First-principles data

HfMoGe (No. 62), (100) slab, slab thickness = 3.5 Å
functional: HSE12s
remark: doubtful: it includes the strain energy of another functional's geometry
specific surface energy: 2.74 J/m²

La<sub>2</sub>Pd<sub>2</sub>SiAs (No. 187), (11-20) slab, slab thickness = 10.7 Å
functional: HSE06 hybrid DFT
remark: doubtful: it includes the strain energy of another functional's geometry
specific surface energy: 1.27 J/m²

Mn<sub>2</sub>Ge (No. 139)
functional: DFT-LDA
density of electronic states g(E) within roughly 0.2 eV on either side of the Fermi level: 1.187 states/eV per atom
DOS spin polarization near E<sub>F</sub>: 4.95 %
maximum local spin moment: 1.784 μ_B

Ga<sub>6</sub>Al<sub>2</sub>N<sub>3</sub>As<sub>5</sub> (No. 1), neutral v<sub>Ga</sub> (site 4 of 6), supercell of 32 atoms
functional: HSE06 hybrid DFT
computed energy separation between the highest filled and lowest empty states: 0.000 eV

Zr<sub>2</sub>Zn<sub>3</sub>Al<sub>3</sub> (No. 47), neutral Zr<sub>Zn</sub> (next to 4 Al, 4 Zn and 4 Zr), 32-atom supercell, referenced to the pure elements
functional: HSE06 hybrid DFT
remark: doubtful: it includes the strain energy of another functional's geometry
formation energy: 1.55 eV

NbW<sub>3</sub>Al<sub>2</sub>N<sub>6</sub> (No. 1), neutral v<sub>N</sub> (site 4 of 4), 36-atom supercell, referenced to the pure elements
functional: DFT (PBEsol)
remark: doubtful: it relaxed to a cell whose proportions differ from the given one's by over 8%
formation energy: 2.10 eV

Sc<sub>2</sub>HfGe<sub>2</sub> (No. 127)
functional: DFT (PBEsol)
density of electronic states g(E) within roughly 0.2 eV on either side of the Fermi level: 0.913 states/eV per atom
isotropic shear modulus μ (Hill approximation): 67.74 GPa
Hill Young's modulus E<sub>H</sub>: 166.4 GPa
C<sub>11</sub>: 219.0 GPa
C<sub>12</sub>: 52.47 GPa
C<sub>13</sub>: 64.95 GPa

Ba<sub>2</sub>IrPtGe (No. 129)
functional: r2SCAN meta-GGA
E<sub>form</sub>: -0.73 eV per atom

TiMn<sub>2</sub>O<sub>6</sub> (No. 162)
functional: r2SCAN meta-GGA
remark: not the ground state
unit-cell edge length a: 4.782 angstrom
lattice constant c: 4.300 angstrom

Mn2Ni3Ge (R-3m), neutral O interstitial, 24-atom cell
functional: HSE06 hybrid DFT
density of electronic states g(E) within roughly 0.4 eV on either side of the Fermi level: 0.341 states/eV per atom
DOS spin polarization near E<sub>F</sub>: -22.23 %
M<sub>tot</sub> per cell: 38.81 μ_B
maximum local spin moment: 4.245 μ_B

Sn<sub>2</sub>SiSe<sub>4</sub> (No. 8)
functional: r2SCAN meta-GGA
E<sub>form</sub>: -0.42 eV per atom

Ti<sub>3</sub>B<sub>2</sub> (No. 127), Ti-site vanadium (12-fold site), site fraction 1/18
functional: TPSS
density of electronic states g(E) within roughly 0.4 eV on either side of the Fermi level: 0.946 states/eV per atom

Sb2SeTe2 (P-1), Cl substituting for Se (6-fold site), 1 in 6
functional: rVV10
unit-cell edge length a: 4.348 angstrom
b lattice parameter: 11.23 angstrom
lattice constant c: 11.41 angstrom
mean dopant–neighbour distance over the 6 closest atoms: 3.193 angstrom
relative variation of the volume per atom: 0.641 %

monoclinic FeAsO<sub>4</sub> (No. 14)
functional: vdW-DF
remark: not the ground state
maximum local spin moment: 4.020 μ_B
experimental value: ordered moment 4.01 μB (for Fe, 4.2 K, time-of-flight neutron powder diffraction)

Sr<sub>2</sub>GdO<sub>4</sub> (No. 55), (010) slab, slab thickness = 5.0 Å
functional: MACE-MPA-0 (machine-learned potential)
specific surface energy: 0.84 J/m²

Sr<sub>2</sub>NbO<sub>4</sub> (No. 139), neutral Ar<sub>i</sub>, 35-atom supercell, referenced to the pure elements
functional: OFR2
remark: doubtful: it includes the strain energy of another functional's geometry
formation energy: 2.33 eV

Nb<sub>2</sub>W<sub>2</sub>MoC<sub>5</sub> (No. 156), neutral v<sub>W</sub> (site 1 of 2), supercell of 40 atoms
functional: WC
density of electronic states g(E) within roughly 0.4 eV on either side of the Fermi level: 0.450 states/eV per atom

Ti6Al2C (Fm-3m), (111) surface, 9.4 Å film
functional: DFT-LDA
WF: 4.43 eV

ordered Zn<sub>0.25</sub>Hg<sub>0.75</sub>S (No. 186)
functional: r2SCAN meta-GGA
reciprocal of the direction-averaged inverse hole effective mass: 0.157 m_e
ΔH<sub>mix</sub> relative to ZnS (P63mc) and HgS (P63mc): 8.59 meV/atom

2H-WS2 (P63/mmc), Zr substituting for W, 1 in 8
functional: r2SCAN+D3(BJ)
unit-cell edge length a: 3.220 angstrom
lattice constant c: 12.26 angstrom
mean dopant–neighbour distance over the 6 closest atoms: 2.494 angstrom
relative variation of the volume per atom: 2.129 %

Mn6ZnGeN2 (P4/mmm), neutral Zn-on-Ge antisite, 40-atom cell
functional: DFT (PBEsol)
density of electronic states g(E) within roughly 0.4 eV on either side of the Fermi level: 0.808 states/eV per atom
DOS spin polarization near E<sub>F</sub>: -14.61 %
M<sub>tot</sub> per cell: 25.47 μ_B
maximum local spin moment: 1.295 μ_B

Ca<sub>5</sub>MgS<sub>6</sub> (No. 12)
functional: SevenNet-l3i5 (machine-learned potential)
isotropic shear modulus μ (Hill approximation): 34.46 GPa
Hill Young's modulus E<sub>H</sub>: 86.27 GPa
ν (Hill average): 0.252
polycrystalline longitudinal elastic wave velocity v<sub>l</sub>: 6.360 km s⁻¹
transverse sound velocity v<sub>t</sub> of the polycrystalline aggregate: 3.663 km s⁻¹
θ<sub>D</sub>^el: 429.1 K

RhNi<sub>3</sub>Al<sub>4</sub> (No. 123), Co<sub>Ni</sub> (site 1 of 2), site fraction 1/12
functional: r2SCAN meta-GGA
unit-cell edge length a: 5.784 angstrom
lattice constant c: 2.902 angstrom
mean dopant–neighbour distance over the 8 closest atoms: 2.461 angstrom
relative variation of the volume per atom: -0.219 %

V<sub>3</sub>Mo<sub>3</sub>Al (No. 2)
functional: DFT (PBEsol)
density of electronic states g(E) within roughly 0.4 eV on either side of the Fermi level: 0.834 states/eV per atom